Computed values

optB86b-vdW run on rhombohedral tetraboron carbide [R-3m] finished: K0 = 227 GPa; vs experimental value: bulk modulus 243 GPa (rhombohedral boron carbide, single crystal, single-crystal synchrotron XRD in diamond anvil cell to 74 GPa)
GGA-PBE run on spinel-type potassium cadmium cyanide finished: K0 = 15 GPa
PET-OMAD, Reuss's bound at 300 K, on a structure that the potential relaxed and DFT didn't run on fcc elemental lead finished: K0 = 35 GPa; vs experimental value: bulk modulus 42 GPa (298 K)
r2SCAN+D4 run on orthorhombic caesium tetrachloromercurate [Pnma] finished: K0 = 11 GPa